| Formula | Space group | System | lab value | Method | Remark | Result |
|---|---|---|---|---|---|---|
| CdCl2-type CoCl2 | R-3m | +1.6% uniaxial strain along [11-20], other dimensions held | - | rVV10 | - | net moment 1.00 μB per atom |
| Tl4NiF7 | F-43m, cubic | - | - | r²SCAN | - | net moment 0.08 μB per atom |
| ordered Hf0.75Zr0.25O2 | Pmm2, orthorhombic | (010) in-plane biaxial strain of +3%, no out-of-plane cell relaxation | - | r2SCAN+rVV10 | doubtful: the result may have an error that comes from the set-up or the analysis | mean electron mass 0.98 electron masses |
| ZrAg | P4/mmm | - | - | PET-MAD-S 1.6 (machine-learned potential) | - | shear modulus (Hill average) 24.75 GPa; Young's modulus (Hill average) 68.83 GPa; energy relative to the P4/nmm structure 120.6 meV/atom; Poisson's ratio (Hill average) 0.391; longitudinal speed of sound in a polycrystal 4.066 km/s; transverse speed of sound in a polycrystal 1.723 km/s |
| NdOI | P4/nmm | - | - | PBE+D3(BJ) | - | largest spin moment on one atom 2.873 μB |
| ZrSiO4 (zirconium(IV) silicate) | I41md, tetragonal | - | ZrSiO4 (phase not stated): density 4.6 g/cm³ (293 K) | DFT-LDA | doubtful | density 5.029 g/cm³ |
| Pb2PNbO6 | Pmm2, orthorhombic | - | - | B3LYP | doubtful: the step to a band edge, which was taken from another method's bands, may not hold here | theoretical smallest direct gap 2.080 eV |
| Ga3AsSb2 | P3m1, trigonal | - | - | PET-OMAD-S (machine-learned potential) | - | bulk modulus 52 GPa |
| ScB7N8 | Imm2, orthorhombic | - | - | vdW-DF | - | density of states within about 0.4 eV of the Fermi level 0.104 states/eV per atom |
| Sb2S3 | C2/m | +3% biaxial strain in the (001) plane, other dimensions held | unstrained Sb2S3 (orthorhombic stibnite, Pnma): band gap 1.7 eV (single crystal, optical absorption) | r2SCAN+D3(BJ) | - | theoretical band gap 1.19 eV |
| B12GeC2 | Cm, monoclinic | +1.2% strain applied along the [001] axis | - | rev-vdW-DF2 | doubtful | mean electron mass 0.43 electron masses |
| CdAs2O6 (cadmium metaarsenate) | P-31m, trigonal | biaxial ε_∥ = +3%, (0001) plane | - | PW91 | - | theoretical band gap 1.57 eV |
| CdO (cadmium monoxide) | F-43m, cubic | biaxial ε_∥ = +1%, (110) plane | unstrained CdO (rocksalt, Fm-3m): highest zone-centre phonon 262 cm⁻¹ (infrared measurements) | GGA-PBEsol | without LO-TO splitting | top optical phonon 336 cm⁻¹ |
| Ba3MnGe5O14 | P321, trigonal | - | - | PBE+U | - | volume 15.2 Å³ per atom |
| Pd4Co2Si3 | Amm2, orthorhombic | - | - | GGA-PBE | - | density of states within about 0.2 eV of the Fermi level 0.589 states/eV per atom; spin polarisation near the Fermi level -21.01 %; largest spin moment on one atom 0.377 μB |
| Co2RuO4 | Imma | - | - | HSE03 | - | largest spin moment on one atom 2.467 μB |